Within Stillinger-Weber (force field), Zn3CdHg2S6 (P1) is found to have an incompressibility of 70 GPa.
AlMn$_3$Nb$_2$ (P6$_3$/mmc) was studied in SevenNet-0 (machine-learned potential), where its elastic stiffness constant C$_{44}$ equals 33.33 GPa, its ν$_{VRH}$ equals 0.386, its longitudinal wave speed c$_L$ in a polycrystal equals 5.710 km/s, its polycrystalline transverse sound velocity equals 2.457 km/s and its θ$_D$ from the mean sound velocity equals 343.0 K.
A neutral Al vacancy (site 3 of 4) in GaAl7P8 (P-42m) (64-atom cell) was studied in r²SCAN, where its computed widest band gap in the vicinity of the Fermi level equals 1.171 eV and its computed ε(lowest unoccupied) − ε(highest occupied) equals 0.511 eV.
Within r²SCAN, a sheet of NbCrS5 (P21/m) (2 layers) is found to have a total magnetic moment per atom of 0.37 Bohr magnetons per atom.
A (11$\bar{2}$0) slab of ZnBeTe$_2$ (P3m1) (d$_{slab}$ = 10.3 Å) was studied in r²SCAN, where its surface formation energy equals 0.28 J/m².
Within LDA, Co replacing Pt in AlPtMnTi (F$\bar{4}$3m) (substitution level 1/8) (remark: doubtful: the moment doesn't fit the electron count, so bands are partly filled on this k-mesh) is found to have a total spin magnetic moment of the cell of 0.778 Bohr magnetons and a largest single-site spin moment (m$_{max}$) of 0.936 Bohr magnetons.
Al$_4$CoIr$_5$ (P4/mmm) was studied in PBEsol, where its unit-cell edge length a equals 2.973 Å, its unit cell dimension c equals 14.93 Å, its crystal density equals 14.19 g cm⁻³, its average nearest-neighbour interatomic distance equals 2.563 Å and its separation of the closest pair of atoms equals 2.546 Å.
Within HSE06, Sn substituting for Ge (site 1 of 6) in GeS2 (Pc) (1 in 12) is found to have a computed widest band gap in the vicinity of the Fermi level of 3.386 eV and a computed ε(lowest unoccupied) − ε(highest occupied) of 3.386 eV. When undoped GeS2 (amorphous, glass) is measured, the optical gap is 3.2 eV (approximate).
Ca2Pd6Sb (C2/m) was studied in r²SCAN, where its separation of the closest pair of atoms equals 2.571 Å.
Within r²SCAN, the (101) surface of W5RuIr4 (P4/mmm) (10.9 Å film) is found to have an average nearest-neighbour interatomic distance of 2.641 Å, a distance between the top and bottom atomic planes of the slab of 10.09 Å and a separation of the closest pair of atoms of 2.537 Å.
Ga$_2$MgCa$_5$ (Fmmm) was studied in LDA, where its DOS within ~0.4 eV of E$_F$ equals 0.938 states/eV per atom.
Within MS0, an isolated sheet of Pt$_2$VS$_4$Te$_2$ (C2/m) (layer number N = 1) (remark: doubtful: the cells may differ in a second way, such as a distortion that only some of them made, so their differences needn't come from the stated change) is found to have a work function φ of 5.15 eV.
A (010) slab of Sn$_3$Ni$_3$Au (Cm) (d$_{slab}$ = 8.0 Å) was studied in r²SCAN, where its average nearest-neighbour interatomic distance equals 2.531 Å, its distance between the top and bottom atomic planes of the slab equals 6.439 Å and its separation of the closest pair of atoms equals 2.471 Å.
The (111) surface of Zr3Sn (Pm-3m) (7.6 Å film) was studied in PET-OMAD-S (machine-learned potential), where its surface formation energy equals 1.49 J/m².
Neutral antisite Cu on the Ni sublattice in AlCu$_2$Ni (Cm) (36-atom supercell, elemental reference states) was studied in LDA (remark: doubtful: it includes the strain energy of another functional's geometry), where its ΔE$_f$ equals 0.23 eV.
Cu$_5$Si (Cm) was studied in r²SCAN, where its unit-cell edge length a equals 9.296 Å, its b equals 2.636 Å and its unit cell dimension c equals 5.915 Å.
Within HSE06, neutral antisite Cd on the Zn sublattice (site 2 of 2) in Zn$_5$CdO$_6$ (P31m) (36-atom supercell, elemental reference states) (remark: doubtful: it includes the strain energy of another functional's geometry) is found to have a ΔE$_f$ of 1.23 eV.
Within PET-MAD-S 1.6 (machine-learned potential), Bi$_2$SnIn$_2$Ca (Pmc2$_1$) (remark: doubtful: it relaxed to a cell whose proportions differ from the given one's by over 8%) is found to have an incompressibility of 33 GPa.
Within HSEsol, a (110) slab of Au$_4$Rh (I4/m) (d$_{slab}$ = 13.5 Å) is found to have a DOS within ~0.2 eV of E$_F$ of 0.490 states/eV per atom.
Within PBEsol, Ag replacing Al in AlSb (substitution level 1/27) (remark: doubtful: the moment doesn't fit the electron count, so bands are partly filled on this k-mesh) is found to have a total spin magnetic moment of the cell of 0.749 Bohr magnetons and a largest single-site spin moment (m$_{max}$) of 0.062 Bohr magnetons.
TlGaSe2 (I4/mcm) was studied in PBEsol, where its unit-cell edge length a equals 7.946 Å, its unit cell dimension c equals 6.395 Å, its crystal density equals 7.107 g cm⁻³, its average nearest-neighbour interatomic distance equals 2.637 Å and its average nearest-neighbor distance around Ga (CN = 4) equals 2.450 Å. Experiment gives it a = 8.053, c = 6.417 Å and a density of 6.72 g/cm³ (TlSe type, high-pressure form II, directly measured density).
An isolated sheet of SnSe$_2$ (R$\bar{3}$m) (3-layer slab) was studied in r²SCAN+D3(BJ), where its electron affinity (EA) equals 5.52 eV. In experiments on SnSe2 (P-3m1), the electron affinity is 5.18 eV (n-type).
Within r²SCAN, the (100) surface of Ruddlesden-Popper Sr2TiO4 (I4/mmm) (7.7 Å film) is found to have a surface formation energy of 1.11 J/m².
A neutral missing Zn atom (site 1 of 4) in Zn$_4$CdMg$_2$O$_7$ (R3m) (42-atom supercell) was studied in vdW-DF-cx (remark: doubtful: the moment doesn't fit the electron count, so bands are partly filled on this k-mesh), where its computed widest band gap in the vicinity of the Fermi level equals 0.595 eV and its computed ε(lowest unoccupied) − ε(highest occupied) equals 0.000 eV.
Te replacing Se (site 1 of 3) in Cu$_3$SbSe$_4$ (Pmn2$_1$) (substitution level 1/16) was studied in r²SCAN, where its substitutional energy equals 0.41 eV.
A (101) slab of ThCr2Si2-type Ru$_2$BaAs$_2$ (d$_{slab}$ = 11.8 Å) was studied in rev-vdW-DF2, where its surface formation energy equals 1.37 J/m².
Within HSE06, a (110) slab of Au$_4$YLa (P4/mmm) (d$_{slab}$ = 10.6 Å) is found to have a DOS within ~0.2 eV of E$_F$ of 0.397 states/eV per atom.
A (001) slab of SnAu$_8$ (I4/mmm) (d$_{slab}$ = 8.2 Å) was studied in HSE06, where its work function φ equals 4.87 eV.
Within PET-OMAD-S (machine-learned potential), Hg$_3$S$_2$Te (Cc) is found to have a volume of 28.1 Å3/atom.
A neutral La self-interstitial in La$_2$Te$_5$ (Cmcm) (La-rich environment, 28 atoms per supercell) was studied in optB88-vdW (remark: doubtful: it includes the strain energy of another functional's geometry), where its ΔE$_f$ equals 2.89 eV.
A (100) slab of Co$_3$FeSc$_4$ (I4/mmm) (d$_{slab}$ = 4.3 Å) was studied in HISS, where its computed band gap E$_g$ equals 0.00 eV.
Cr substituting for Si in Mg2SiO4 (Cmc21) (1 in 6) was studied in HSE06, where its unit-cell edge length a equals 2.775 Å, its b equals 9.404 Å, its unit cell dimension c equals 9.403 Å, its average of the 6 shortest interatomic distances from the doping site equals 1.909 Å and its per-atom volume change ΔV/V$_0$ equals 1.407 %.